DFT results

orthorhombic MoW2NbB4 [Amm2, no. 38], aluminum-for-boron substitution (site 1 of 3), on 1 of 12 sublattice sites by r2SCAN => a 6.314 Å, length of lattice vector b 3.218 Å, lattice constant c 8.650 Å, ⟨d_NN⟩ (dopant site, 2-fold coordination) 2.086 Å, change in cell volume per atom 3.783 %
D022 Pd3V, tantalum-for-vanadium substitution, on 1 of 8 sublattice sites by r2SCAN => a 3.868 Å, lattice constant c 7.799 Å, ⟨d_NN⟩ (dopant site, 12-fold coordination) 2.748 Å, change in cell volume per atom 1.035 %
CeAu4Zn2 [I4/mmm], (100) surface, 6.9 Å film by MACE-MPA-0 (machine-learned potential) => γ_surf 1.0 J m⁻²
orthorhombic MnTe2 [Cmcm, no. 63], neutral tellurium self-interstitial, Mn-rich case, periodic cell with 24 atoms by vdW-DF2 (remark: doubtful: it includes the strain energy of another functional's geometry) => defect formation enthalpy ΔH_f 4.0 eV
tetragonal Zn3Pt2Rh(110) surface [P4/mmm, no. 123], 10.7-Å-thick slab by r2SCAN => γ_surf 1.6 J m⁻²
orthorhombic YbF3 [Pnma, no. 62] by r2SCAN => volume 12 A^3/atom; vs experiment: volume 11.68 Å³/atom (diffraction)
tetragonal Sn4AuPd15 [P4/mmm, no. 123], neutral antisite palladium on the tin sublattice (site 2 of 2), 40-atom supercell by r2SCAN => mean outward NN displacement Δr around the defect -0.007 Å, maximum host-atom displacement Δr_max 0.059 Å
cubic GaPtBa(001) surface [P213, no. 198], 13.6-Å-thick slab by AM05 => workfunction 2.3 eV
WMoS2Te2 [Pm] by PET-OMAD-S (machine-learned potential) (remark: doubtful: it includes the strain energy of another functional's geometry) => E_form -0.5 eV per atom
Bi2Sb2Te3Se3, nanosheet by HSE06@PBE => ionization potential 5.5 eV
tetragonal PdLaGeP [P4/nmm, no. 129], neutral lanthanum-site vacancy, 32-atom supercell by optB88-vdW => D(E) averaged from about 0.4 eV below to about 0.4 eV above E_F 0.511 states/eV per atom
La5Ag4 [C2/m], (010) surface, 6.0 Å film by vdW-DF-cx => D(E) averaged from about 0.2 eV below to about 0.2 eV above E_F 1.286 states/eV per atom
tetragonal AuTi2 [I4/mmm, no. 139] by EAM (force field) (remark: doubtful: it relaxed to a cell whose proportions differ from the given one's by over 8%) => volume 18 A^3/atom
1T-SnSe2 [P-3m1], Na substituting for Sn, 1 in 9 by r2SCAN+D3(BJ) => energy of substitution 1.4 eV
monoclinic Al3Ga2P5(100) surface [C2, no. 5], 8.6-Å-thick slab by TASK => CBM depth below vacuum 4.2 eV
tetragonal NiRuCaSi2(100) surface [I-4m2, no. 119], 4.0-Å-thick slab by MACE-MPA-0 (machine-learned potential) => γ_surf 1.5 J m⁻²